Task: estimate the DFT-HSE06 result for a neutral K-on-Cs antisite in CsK2RhO2 (I4/mmm) (30-atom cell).
Answer: calculated widest band gap in the vicinity of the Fermi level 2.713 eV, calculated highest occupied to lowest unoccupied eigenvalue gap 2.713 eV, total magnetization of the cell 10 Bohr magnetons and largest local magnetic moment (spin contribution) 1.249 Bohr magnetons

Q: What does r2SCAN+D3(BJ) give for a neutral Cu interstitial in VCl3 (P-31m) (24-atom cell)?
A: The calculated widest band gap in the vicinity of the Fermi level is 1.285 eV and the calculated highest occupied to lowest unoccupied eigenvalue gap is 0.000 eV.
Experiment gives VCl3 (R-3) a band gap of 2.08 eV (film, 1 layer, 4.3 K, scanning tunnelling spectroscopy).

Q: What does DFT-HSE06 give for In_i^× in InAl5As6 (R3) (24-site supercell)?
A: The calculated widest band gap in the vicinity of the Fermi level is 0.913 eV and the calculated highest occupied to lowest unoccupied eigenvalue gap is 0.000 eV.

Task: estimate the r2SCAN+D4 result for Sb_Cd (site 2 of 2) in MgCd2Hg2Te5 (Cm) (sublattice concentration 1/6) (remark: doubtful: the moment doesn't fit the electron count, so bands are partly filled on this k-mesh).
Answer: calculated widest band gap in the vicinity of the Fermi level 0.496 eV and calculated highest occupied to lowest unoccupied eigenvalue gap 0.000 eV

Q: What does DFT-HSE06 give for Na_Bi (site 2 of 2) in rhombohedral BaBiO3 (sublattice concentration 1/8)?
A: The calculated widest band gap in the vicinity of the Fermi level is 0.586 eV.

Q: What does DFT-HSE06 give for Co3O4 (Fd-3m)?
A: The calculated widest band gap in the vicinity of the Fermi level is 3.157 eV, the calculated highest occupied to lowest unoccupied eigenvalue gap is 3.157 eV and the largest local magnetic moment (spin contribution) is 2.524 Bohr magnetons.
Experimentally, Co3O4 (Fd-3m) has an ordered moment of 3.26 μB (spinel, powder, for Co, 4.2 K, neutron diffraction).

Task: estimate the DD-r2SCANH+SOC result for Mo_Cr (site 1 of 2) in Ag2Cr2O7 (P-1) (sublattice concentration 1/8) (remark: doubtful: the cells may differ in a second way, such as a distortion that only some of them made, so their differences needn't come from the stated change).
Answer: calculated widest band gap in the vicinity of the Fermi level 2.571 eV and calculated highest occupied to lowest unoccupied eigenvalue gap 2.571 eV

Q: What does HLE17 give for V_Se^× (next to 2 Cd and 2 Zn) in CdZn2Se3 (I-4m2) (30-site supercell)?
A: The calculated widest band gap in the vicinity of the Fermi level is 1.782 eV and the calculated highest occupied to lowest unoccupied eigenvalue gap is 1.782 eV.